crystal & symmetry & method & theoretical energy gap [eV] & measured \\
\hline
Ba2 Bi1 Fe1 S5 & Pnma, No. 62 & r2SCANh & 2.18 & band gap 1.28 eV (orthorhombic Pnma, powder, UV-vis-NIR absorption) \\